DFT results

formula & symmetry & theory & remark & heat of formation [eV per atom] & measured \\
\hline
Be4 Hg1 S5 & No. 160 & PET-MAD-S 1.6 (machine-learned potential) & - & -0.96 & - \\
Br1 Cl3 Cs1 O1 Ta1 & No. 1 & DFT (PBEsol) & - & -1.88 & - \\
Ag2HgCl2Br2 & C2 & HSE06 hybrid DFT & - & -0.62 & - \\
Ba2 Cd1 In2 Mg1 Pt4 & No. 21 & HSE06 hybrid DFT & - & -0.77 & - \\
MgCdS2 & I41/amd & BEEF-vdW & - & -1.03 & - \\
Al2 Ta1 Zn1 & No. 119 & PET-OMat-S (machine-learned potential) & - & -0.19 & - \\
TlIn3H4Te4 & P1 & MACE-MPA-0+D3(BJ) (machine-learned potential) & doubtful: it relaxed to a cell whose proportions differ from the given one's by over 8% & -0.16 & - \\
Ba2ZrTiS6 & Fm-3m & r2SCAN meta-GGA & - & -2.03 & - \\
Ba1 O6 Si1 Te1 & No. 188 & vdW-DF2 & - & -2.23 & - \\
epsilon-Ti2N & P42/mnm & DFT (PBEsol) & - & -1.47 & formation enthalpy = -397.4 kJ/mol (handbook value quoted as experimental) \\
Hf2 N1 Si1 & No. 71 & DFT-LDA & - & -0.73 & - \\
N2 Nb1 Zr3 & No. 38 & HSE06 hybrid DFT & doubtful: it includes the strain energy of another functional's geometry & -1.24 & - \\